Calculated properties

ordered K0.4Na0.6Br in C2/m was studied in HSE, where its computed smallest direct gap equals 5.210 eV. H2MnO2 in C2/m (under biaxial strain of -3% in the (001) plane) was studied in rev-vdW-DF2, where its magnetic moment equals 0.00 μB/atom. Within HSE06@PBE, SnGe2SeTe2 in Cm (uniaxial ε_[010] = +1.5%, ε⊥ = 0) is found to have a computed band gap of 0.62 eV. Pb4GeSe3Te2 in R-3m (in the Pb4SnSe3Te2 lattice) was studied in GGA-PBEsol (remark: doubtful: the gap is so narrow that the bands may be inverted), where its hole mass (harmonic mean over directions) equals 0.099 m_e. RbHg4P3 in R-3m was studied in GGA-PBEsol, where its formation energy equals 0.03 eV/atom. C2F6Se in P21/m was studied in HSE06+D3, where its density equals 2.671 g/cm³, its mean distance to the nearest neighbour equals 1.482 Å, its β of the conventional cell equals 99.68 °, its shortest distance from C to its first shell of neighbours equals 1.336 Å and its longest distance from C to its first shell of neighbours equals 1.484 Å. Within optB88-vdW, VB2 in R-3m (remark: doubtful: it includes the strain energy of another functional's geometry) is found to have a formation energy of -0.64 eV/atom. Experimentally, VB2 (P6/mmm) has a formation enthalpy of -203.76 kJ/mol (298 K). zircon-type ScVO4 in I41/amd (+3% biaxial strain in the (110) plane, other dimensions held) was studied in HSE, where its computed smallest direct gap equals 4.103 eV and its mean in-plane stress, positive in tension equals 9.822 GPa. Experimentally, unstrained ScVO4 (I41/amd) has an optical gap of 3.49 eV (77 K, lowest band of the luminescence excitation spectrum). Within r²SCAN+rVV10, TiPtSi (titanium platinum silicide) in P-62m is found to have a formation energy of -1.04 eV/atom. PbSi6C3Ge4 in Imm2 was studied in PET-OMAD-S (machine-learned potential), where its volume equals 17.4 Å³/atom. VCuAl in P4/nmm was studied in PET-OMAD-S (machine-learned potential) (remark: without LO-TO splitting), where its highest zone-center phonon equals 322 cm-1. Within LDA, intermetallic Fe2PtMnNi4 in P4/mmm is found to have a computed band gap of 0.00 eV.